We ran HSE on the (010) surface of AlBN2 (Pc) (16.9 Å film) and found that its surface energy is 2.35 J/m².
When a V(Se)^× center in Y8SbTe4Se3 (R-3m) (32 atoms per supercell, pure elements as reference) is calculated with MACE-MPA-0 (machine-learned potential), the E_f is 4.01 eV.
When the (001) surface of Ta-Rh compound TaRh (P4/nmm) (6.0 Å thick layer) is calculated with PBEsol+SOC, the workfunction is 4.07 eV.
When the (110) surface of RbIO3 (Pmn21) (10.9 Å film) is calculated with r²SCAN, the VBM depth below vacuum is 5.93 eV.
In the lab, undoped ZnSnAs2 (I-42d) shows a band gap of 0.59 eV (single crystal). When a Mn(Zn) center in chalcopyrite ZnSnAs2 (I-42d) (on 1 of 8 sublattice sites) is calculated with HSE, the theoretical widest gap in the density of states around E_F is 0.599 eV, the theoretical HOMO-LUMO energy gap ΔE_HL is 0.599 eV, the total magnetic moment per cell is 5 μ_B and the highest spin magnetic moment among all atomic sites is 4.465 μ_B.
When B2 NiAl (Pm-3m) is calculated with LDA, the D(E) averaged from about 0.4 eV below to about 0.4 eV above E_F is 0.408 states/eV per atom.
We ran MS0 on a Ca(Sn) center (site 2 of 2) in SnS2 (tin sulfide) (R-3m) (on 1 of 12 sublattice sites) (remark: doubtful: the cell, or its vacuum, may be too small for this result) and found that its highest spin magnetic moment among all atomic sites is 0.378 μ_B.
When Ga2BP3 (P3m1) is calculated with HISS, the theoretical electronic band gap is 1.91 eV.
When Pt substituting for Ni in ZrNiB4 (Cmmm) (1 in 4) is calculated with MS-PBEl (remark: doubtful: it includes the strain energy of another functional's geometry), the energy of substitution is 0.85 eV.
We ran rev-vdW-DF2 on Os3O6Br5Cl (Fmm2) (remark: doubtful: it relaxed to a cell whose proportions differ from the given one's by over 8%) and found that its volume per atom is 20.6 Å³/atom.
We ran Stillinger-Weber (force field) on CdZn2Se2Te (P3m1) and found that its frequency of the lowest Γ-point optical mode (negative values denote imaginary frequencies) is 53.44 cm^-1.
We ran r²SCAN on the (010) surface of Ag3AuS2 (silver gold sulfide) (Ibam) (6.3 Å thick layer) and found that its VBM depth below vacuum is 5.23 eV.